At the r²SCAN level, InAu2Th2 (P4/mbm, No. 127) shows a magnetic moment per atom of 0.0 μ_B/atom.

At the r2SCAN+rVV10 level, TiZnN2 (P2_1, No. 4) shows a magnetic moment per atom of 0.0 μ_B/atom.

According to r2SCAN+rVV10, β-ZnOHCl has a magnetic moment per atom of 0.0 μ_B/atom.

According to GGA-PBEsol, Na2GeO3 (P3_1, No. 144) has a magnetic moment per atom of 0.0 μ_B/atom.

At the GGA-PBEsol level, Zn8CuCa7O16 (Pmn2_1, No. 31) shows a magnetic moment per atom of 0.0 μ_B/atom.

At the HSE level, Th2N2Te (P-3m1, No. 164) shows a magnetic moment per atom of 0.0 μ_B/atom.

At the r2SCAN+rVV10 level, Ge11MoTe8Se4 (P3m1) shows a magnetic moment per atom of 0.2 μ_B/atom.

At the r²SCAN level, Zn2MgN2 (P-3m1, No. 164) shows a magnetic moment per atom of 0.0 μ_B/atom.

At the r²SCAN level, Nb8Cu2O21 (C2/m, No. 12) shows a magnetic moment per atom of 0.0 μ_B/atom.

At the r2SCAN+rVV10 level, Ga2O3 (P-3m1, No. 164) shows a magnetic moment per atom of 0.0 μ_B/atom.

According to r2SCAN+rVV10, BaGeB2O6 (R-3c, No. 167) has a magnetic moment per atom of 0.0 μ_B/atom.

At the r²SCAN level, PdNi3 (Pmma, No. 51) shows a magnetic moment per atom of 0.7 μ_B/atom. In experiments on Ni0.75Pd0.25 (alloy, Fm-3m), the saturation moment per atom is 0.59 μB.

At the r²SCAN level, Co3Zr2ScSb3 (Imm2, No. 44) (remark: the magnetic order is undecided) shows a magnetic moment per atom of 0.1 μ_B/atom.

According to r²SCAN, Al2Zn5Cd2Ni8 (I4/mmm, No. 139) has a magnetic moment per atom of 0.0 μ_B/atom.

At the r²SCAN level, PdBiSb (P213) shows a magnetic moment per atom of 0.0 μ_B/atom.

At the r2SCAN+rVV10 level, Sc2CoAsI2 (P3m1, No. 156) shows a magnetic moment per atom of 0.0 μ_B/atom.

According to GGA-PBEsol, KLaO(CO3) (P-6m2) has a magnetic moment per atom of 0.0 μ_B/atom.

At the r2SCAN+U level, NaCrV4O12 (C2/c) (remark: the magnetic order is undecided) shows a magnetic moment per atom of 0.2 μ_B/atom.

According to r2SCAN+rVV10, BeLiSb (P6_3mc, No. 186) has a magnetic moment per atom of 0.0 μ_B/atom.

At the r2SCAN+rVV10 level, Sn4O5F6 (C2/m, No. 12) shows a magnetic moment per atom of 0.0 μ_B/atom.

At the HSE level, Ta4Bi5AgO18 (Cm, No. 8) shows a magnetic moment per atom of 0.0 μ_B/atom.

At the r2SCANh level, MnO2 (Pbca, No. 61) shows a magnetic moment per atom of 0.0 μ_B/atom.

At the r2SCAN+rVV10 level, Bi2Se2S (R-3m, No. 166) shows a magnetic moment per atom of 0.0 μ_B/atom.

According to r²SCAN, Al2GaRh (P6_3/mmc, No. 194) has a magnetic moment per atom of 0.0 μ_B/atom.